Simulation summary

[SOGGA] Cd3Hg3S4Te2 (P3m1): calculated band gap = 0.0 eV
[HSE12s] YScIn6 (P4/mmm): calculated band gap = 0.0 eV
[GGA-PBEsol] CaCdO2 (P4/nmm): calculated band gap = 1.1 eV [experiment: Cd0.5Ca0.5O (alloy, Fm-3m): optical gap 2.83 eV]
[vdW-DF3-opt2] Hf4Ru5In (P4/mmm): calculated band gap = 0.0 eV